DFT results

D022 ZrAl3 in I4/mmm by r2SCAN => bulk modulus K 110 GPa
monoclinic Na2YScTe4 in #10 by MACE-MPA-0 (machine-learned potential) => bulk modulus K 29 GPa
orthorhombic Fe4Pt3Mn in #47 by PET-OMat-S (machine-learned potential) => bulk modulus K 54 GPa
cristobalite-type PNO in #24 by LDA => bulk modulus K 53 GPa [lab value: PNO (alloy, I-42d): bulk modulus = 71 GPa (X-ray diffraction in a diamond anvil cell to 48 GPa)]
monoclinic TiTaAl6 in #12 by PET-OMat-S (machine-learned potential) => bulk modulus K 118 GPa
orthorhombic Zr3SiN in #63 by PBEsol => bulk modulus K 173 GPa
orthorhombic NbFe2B4 in #71 by SevenNet-0 (machine-learned potential) => bulk modulus K 259 GPa
tetragonal Cr6CoAl in #123 by SevenNet-l3i5 (machine-learned potential) => bulk modulus K 185 GPa
cubic Li6PO5Cl in #216 by PBEsol => bulk modulus K 65 GPa
tetragonal Fe4CoNi3 in #99 by MACE-MPA-0 (machine-learned potential) => bulk modulus K 175 GPa
orthorhombic ZrTi2C in #65 by PET-OMat-S (machine-learned potential) => bulk modulus K 117 GPa
monoclinic TaTi5O12 in #12 by PET-OMat-S (machine-learned potential) => bulk modulus K 209 GPa
trigonal TePCl in #156 by HSE06+D3 => bulk modulus K 29 GPa
tetragonal cobalt digermanide in #136 by r2SCAN => bulk modulus K 120 GPa
MgBe3S3Se in Pmm2, on the lattice of CdBe3S3Se by r2SCAN => bulk modulus K 73 GPa
Al3S2 in R-3m by PBEsol => bulk modulus K 76 GPa
tetragonal BaYMn2O6 in #123 by PBEsol => bulk modulus K 180 GPa
hexagonal U2Ta in #191 by PBEsol => bulk modulus K 171 GPa
cubic La2AgGa in #225 by SG4 => bulk modulus K 56 GPa
tetragonal CrCu4 in #87 by MACE-MPA-0 (machine-learned potential) => bulk modulus K 124 GPa
rhombohedral Ga7N5P2 in #160 by PET-OMat-S (machine-learned potential) => bulk modulus K 121 GPa
rhombohedral AlB6As7 in #146 by r2SCAN => bulk modulus K 126 GPa
cubic NbIr2 in #227 by HSE06 => bulk modulus K 317 GPa
La2CrAlO6 in P4/mmm, on the lattice of Ac2CrAlO6 by PBEsol => bulk modulus K 163 GPa
orthorhombic CsRbMgH4 in #63 by r2SCAN => bulk modulus K 18 GPa
monoclinic InScGe2O7 in #5 by PBEsol => bulk modulus K 144 GPa
tetragonal ScIrCoB2 in #119 by r2SCAN => bulk modulus K 206 GPa
triclinic AgSb2Br12 in #2 by r2SCAN+D3(BJ) => bulk modulus K 15 GPa
monoclinic La3Ru2Ge3 in #12 by r2SCAN => bulk modulus K 63 GPa
tetragonal Ba2ZrNbO6 in #123 by SevenNet-l3i5 (machine-learned potential) => bulk modulus K 153 GPa
trigonal silver gallium sulfide in #156 by r2SCAN => bulk modulus K 82 GPa [lab value: AgGaS2 (I-42d): bulk modulus = 60 GPa (give or take 8, by high-pressure x-ray diffraction)]
tetragonal Cs2MgGeS4 in #121 by r2SCAN => bulk modulus K 26 GPa